Formula  Symmetry  System  Method  Remark  Result  experimental value
Sc4HfTiIr6  C2/m, No. 12  biaxial ε_∥ = -0.5%, (100) plane  GGA-PBEsol  -  V/N 16.0 A^3/atom  -
ZrNbSe4  P2/m, No. 10  -  LDA  -  E_f -1.07 eV atom⁻¹  -
SrAlGaPo4  I222, No. 23  -  PET-MAD-S 1.6 (machine-learned potential)  -  V/N 35.9 A^3/atom  -
Fr2TlInBr6  Fm-3m  -  GGA-PBEsol  -  electron band mass 0.28 mₑ  -
Ge3S2Se4  P-3m1  -  HSE06  doubtful  calculated energy band gap 0.35 eV  -
LaNi2P2  I4/mmm, No. 139  -  GGA-PBEsol  -  ab-plane electron-phonon resistivity at room temperature 28.14 μΩ-cm; phonon-induced electrical resistivity in the c direction at room temperature 17.24 μΩ-cm; λ_ep 0.337; electronic MFP λ_e (T = 300 K) 7.699 nm  resistivity = 152 μΩ cm (polycrystal, 300 K, four-probe ac)
CaCu4P2  R-3m, No. 166  -  r²SCAN  -  cell length a 3.994 Å; unit cell dimension c 22.37 Å; calculated density 5.742 g cm⁻³; mean nearest-neighbour (NN) spacing 2.424 Å; shortest P nearest-neighbour distance 2.326 Å; maximum first-shell bond length around phosphorus 2.344 Å  -
ordered AlAs0.4Sb0.6  I-4m2, No. 119  under biaxial strain of +2% in the (001) plane, other dimensions fixed  HSE06  -  calculated energy band gap 1.38 eV  -
BaSO3  P21/m, No. 11  -  GGA-PBEsol  without LO-TO splitting  highest-frequency Γ mode without LO–TO splitting 929 1/cm  -
NbGa  Cmmm, No. 65  -  PET-MAD-S 1.6 (machine-learned potential)  doubtful: it relaxed to a cell whose proportions differ from the given one's by over 8%  V/N 16.5 A^3/atom  -
Ga3Al3P2Sb4  P3m1  on the lattice of Ga3Al3P2As4  HSE06  doubtful  calculated direct band gap 0.308 eV  -
Ba2ScO3  Immm  -  r²SCAN  -  density of states within about 0.2 eV of the Fermi energy 0.122 states/eV per atom  -
Ba3SrMg2S6  Cm, No. 8  -  PET-OMat-S (machine-learned potential)  -  bulk modulus K 40 GPa  -
Hg6S5Se  P31m  -  PET-OMat-S (machine-learned potential)  -  E_f -0.13 eV atom⁻¹  -
Sc9Ni2Pd  Immm  -  HSE06  -  E_f -0.34 eV atom⁻¹  -
Bi8Te9S3  Pm  -  rVV10  -  E_f -0.23 eV atom⁻¹  -
CuAl2-type Ta2Ni  I4/mcm, No. 140  -  BEEF-vdW  -  V/N 15.8 A^3/atom  volume = 15.55 Å³/atom (diffraction)
K2GeSnBi2  P3m1, No. 156  -  HISS  -  min. optical phonon freq. at Γ (imag. as negative) 26.27 1/cm  -
ScBiS3  R3c, No. 161  +0.8% uniaxial strain parallel to [1-100]  r²SCAN  -  strain energy 0.303 meV per atom; σ_uniaxial (tensile > 0) 0.503 GPa  -
Cd4SeSPo2  I-4, No. 82  -  PET-MAD-S 1.6+D3(BJ) (machine-learned potential)  -  min. optical phonon freq. at Γ (imag. as negative) 29.62 1/cm  -
AgAlO2  P63/mmc  +2.25% shear strain between [11-20] and [0001]  LDA  -  calculated energy band gap 1.49 eV  unstrained AgAlO2 (Pna21): band gap = 2.8 eV (powder)
NaYIn2Br6  R3  +3.6% shear strain between [0001] and [11-20]  HSE06  -  calculated energy band gap 4.33 eV  -
ordered Mg0.25Zn0.75Se  R3m, No. 160  -  GGA-PBEsol  -  min. optical phonon freq. at Γ (imag. as negative) 37.67 1/cm  -
MgScHf2N  P4/mmm  -  HSE06  -  calculated energy band gap 0.00 eV  -